Computed values

Within PET-MAD-S 1.6+D3(BJ) (machine-learned potential), Na₃Li₃Cl₄I₂ (#10) is found to have a bulk modulus B0 of 29 GPa. Within PET-OMat-S (machine-learned potential), Na₃SbSe₃S (#160) is found to have a bulk modulus B0 of 18 GPa. Within DFT-r2SCAN, InGaPAs (#25) is found to have a bulk modulus B0 of 71 GPa. MgZn₅O₆ (#8) was studied in AM05, where its bulk modulus B0 equals 143 GPa. When ZnSiO3 (high-pressure P21/c clinopyroxene) is measured, the bulk modulus is 68 GPa (high-pressure phase, K0 referred to zero pressure). Within DFT-PBE, ZnSiO₃ (zinc metasilicate) (#12) is found to have a bulk modulus B0 of 165 GPa. Within DFT-r2SCAN, La₄MgZn₃ (#229) is found to have a bulk modulus B0 of 44 GPa. Within DFT-PBEsol, MgHgZn2S4 (P3m1) is found to have a bulk modulus B0 of 67 GPa. Within PET-OMAD-S (machine-learned potential), ZrWC₂ (#187) is found to have a bulk modulus B0 of 257 GPa. Within DFT-PBEsol, LaSc₂BiO₆ (#146) is found to have a bulk modulus B0 of 127 GPa. MoO₃ (molybdic oxide) (#129) was studied in DFT-PBE (remark: doubtful), where its bulk modulus B0 equals 70 GPa. Ni₂GaBi (#26) was studied in DFT-PBEsol, where its bulk modulus B0 equals 112 GPa. Measurements on CdCr2Se4 (Fd-3m) find a bulk modulus of 81 GPa (powder, 300 K, synchrotron XRD in helium). Within DFT-PBEsol, spinel cadmium selenochromite (#227) is found to have a bulk modulus B0 of 76 GPa. InAlGa₂As₃Sb (#8) was studied in MACE-MPA-0 (machine-learned potential), where its bulk modulus B0 equals 56 GPa. PbSi₂Ge₃ (#119) was studied in PET-OMAD-S (machine-learned potential), where its bulk modulus B0 equals 63 GPa. Within DFT-PBEsol, ScInGa₂O₆ (#146) is found to have a bulk modulus B0 of 195 GPa. Zr₂SnPtS₈ (#12) was studied in GFN1-xTB (tight binding) (remark: doubtful: it relaxed to a cell whose proportions differ from the given one's by over 8%), where its bulk modulus B0 equals 52 GPa.